First-principles data

We ran GGA-PBE on InAlGaN3 in Pmm2 ((1+1) SL) and found that its V/N is 12.6 A^3/atom.
We ran GGA-PBEsol on Cu2Sb-type MnAlGe in P4/nmm and found that its V/N is 14.4 A^3/atom. As measured, it has a volume of 15.15 Å³/atom (diffraction).
We ran GGA-PBE on FeNiB2 in Amm2 (remark: doubtful) and found that its V/N is 8.0 A^3/atom.
We ran PET-OMat-S (machine-learned potential) on ZnCdSeTe in P3m1 (3 + 3 superlattice) and found that its V/N is 29.8 A^3/atom.
We ran GGA-PBEsol on rock-salt TiN and found that its V/N is 9.3 A^3/atom. As measured, it has a volume of 9.49 Å³/atom (diffraction).
When RuIr in P4/mmm ((3+3) SL) is calculated with GGA-PBE, the V/N is 14.2 A^3/atom.
When Mg2STe in R3m is calculated with SevenNet-0 (machine-learned potential), the V/N is 28.4 A^3/atom.
When MoWGe2Si2 in Amm2 ((1+1) SL) is calculated with MACE-MPA-0 (machine-learned potential), the V/N is 14.5 A^3/atom.
When WMoS4 in P-6m2 is calculated with rev-vdW-DF2, the V/N is 18.0 A^3/atom.
When Pb2SiGeC4 in P3m1 ((1+1) SL) is calculated with PBE+D3(BJ), the V/N is 14.8 A^3/atom.
When Ag3Au3InSn in P3m1 ((2+2) SL) is calculated with GGA-PBEsol, the V/N is 18.1 A^3/atom.
When GaAlP2 in P-4m2 is calculated with GFN1-xTB (tight binding), the V/N is 21.9 A^3/atom.